Computed values

Compound	Symmetry	System	experimental value	Method	Remark	Computed E$_{gap}$ [eV]
wurtzite GeSi(10$\bar{1}$0) surface	-	10.2 Å film, hydrogen-capped	Si0.5Ge0.5 (alloy, amorphous): optical gap 1.43 eV (film, hydrogenated a-Si,Ge:H, about 50 at.% Ge, magnetron sputtered, Tauc plot)	SCAN	-	1.05
1T-HfS$_2$	-	sheet, 1 layer	bulk HfS2 (P-3m1): band gap 1.9 eV	HSE06@PBE	-	2.14
Cd(101) surface	I4/mmm	13.9 Å film	bulk Cd (P63/mmc): band gap 0 eV (a metal, no gap)	DFT-LDA	-	0.00
InS$_2$Sb$_3$Se$_3$Te	-	sheet	-	GGA-PBEsol	-	0.65
In4Se3S	C2/m	sheet, 2 layers	-	HSE06@PBE	-	1.80
Pb$_4$Pt(101) surface	P4/nbm	4.4 Å film	bulk Pb4Pt (tetragonal, related to C16, P4/nbm): band gap 0 eV (a metal, no gap)	GGA-PBE	-	0.00
C$_4$Si$_3$Sn	P3m1	-	-	PBE+D3(BJ)	-	1.08
Sb$_4$SeTe$_5$	Cm	-	-	HSE06 hybrid DFT	doubtful: the gap is so narrow that the bands may be crossed or inverted	0.06
B3 BeS	-	-	band gap 5.5 eV	HSE06@PBE	-	4.06
rutile O$_2$Ti(101) surface	-	7.5 Å film	bulk O2Ti (rutile, P42/mnm): band gap 3.0 eV (bulk)	HSE06 hybrid DFT	-	3.34
trigonal O$_2$SY$_2$(11$\bar{2}$0) surface	-	3.8 Å film	bulk O2SY2 (P-3m1): band gap 4.7 eV	HSE06@PBE	-	3.89
SSb$_2$SeTe	Pm	sheet, 3 layers	-	r²SCAN+D3(BJ)	-	0.18
HgP$_4$	P2$_1$/c	-	-	GLLB-SC	-	1.20
Ga2PSb	P3m1	-	-	HSE06 hybrid DFT	-	0.00
anatase HfO$_2$(001) surface	-	10.5 Å film	bulk HfO2 (monoclinic, P21/c): band gap 5.7 eV	HSE06@PBE	-	5.49
C$_2$Mg(001) surface	I4/mmm	8.4 Å film	-	GGA-PBEsol	-	2.77
tetragonal BiOBr	P4/nmm	-	optical gap 2.64 eV (powder, indirect, diffuse reflectance Tauc plot)	r²SCAN+D3(BJ)	-	2.56
I$_4$Li$_3$Na	Pm$\bar{3}$m	-	-	r2SCAN meta-GGA	-	4.92
CN$_2$NbW$_2$(100) surface	C2	9.1 Å film	-	r2SCAN meta-GGA	-	0.00
Hg$_4$S$_5$Zn(11$\bar{2}$0) surface	R3m	8.3 Å film	-	HSE06+D4	-	1.73
Ta2WRu	P4/mmm	(110) surface, 9.0 Å film	-	GGA-PBEsol	-	0.00
rock-salt ITl(110) surface	-	15.1 Å film	bulk ITl (Cmcm): band gap 2.8 eV	PBE0@PBE	-	3.79
α-quartz SiO2	P3221	-	band gap 9.0 eV (quartz, approximate)	GGA-PBEsol	-	5.70
O$_5$Ta$_2$	Cmmm	-	O5Ta2 (phase not stated): band gap 4.2 eV (300 K)	HSE06@PBE	-	3.98
CdSe$_2$Zn	Cm	-	CdSe2Zn (alloy, F-43m): band gap 2.1 eV (experimental value quoted from Adachi's 2009 compilation)	HSE06 hybrid DFT	-	1.98
AlBN$_2$(010) surface	Cm	5.3 Å film	-	HSE06@PBE	-	3.13
3R-S$_2$W	R3m	-	optical gap 2.07 eV (3R)	PBE0@PBE	-	2.00
AlAs$_3$GaIn	Pm	-	-	GGA-PBEsol	-	0.40
AsIn$_3$PSb	Imm2	-	-	HSE06 hybrid DFT	-	0.43
S$_2$SeZn$_3$(11$\bar{2}$0) surface	P3m1	3.9 Å film	-	PBE0@PBE	-	4.57
PbZnO2	P4mm	sheet, 1 layer	-	HSE06 hybrid DFT	-	2.95
AgCo(10$\bar{1}$0) surface	R$\bar{3}$m	6.2 Å film	-	GGA-PBEsol	-	0.00